In experiments on Ni2B (I4/mcm), a = 4.992, c = 4.247 Å and the density is 7.9 g/cm³ (CuAl2 type).
Q: What does PBEsol give for Ni₂B (dinickel boride) in I4/mcm?
A: The a is 4.921 Å, the unit-cell edge length c is 4.209 Å, the crystal density is 8.352 g/cm³, the mean NN distance is 2.109 Å and the minimum nearest-neighbour distance is 2.105 Å.

In the lab, Ga0.25Al0.75N (alloy, P63mc) shows a band gap of 5.2 eV (film, doped, 295 K, photoluminescence).
Q: What does PBEsol give for ordered Ga₀.₂₅Al₀.₇₅N in Cm?
A: The calculated direct band gap is 3.456 eV.

Task: estimate the r2SCAN result for YSc3InN5 in I4mm.
Answer: ΔEf -1.63 eV atom⁻¹

Task: estimate the PBE result for NaLiNb₂O₆ in R3.
Answer: atomic volume 12.4 Å³/atom

Q: What does PET-OMat-S (machine-learned potential) give for a neutral missing tellurium atom in CsTeSeO₆ in Imma (36-atom cell, from the pure elements)?
A: The formation energy E_f is 7.74 eV.

Q: What does PBE give for ordered Hf₀.₂₅Ti₀.₇₅ in Pmmm?
A: The atomic volume is 18.6 Å³/atom.

Task: estimate the SCAN result for TaNbP2 in Imm2 (remark: doubtful: it includes the strain energy of another functional's geometry).
Answer: ΔEf -1.02 eV atom⁻¹

When bulk ZnGeN2 (orthorhombic, Pna21) is measured, the band gap is 3.3 eV (direct).
Task: estimate the HSE06@PBE result for the (100) face of β-NaFeO2-type zinc germanium nitride (5.4 Å film).
Answer: calculated electronic band gap 2.83 eV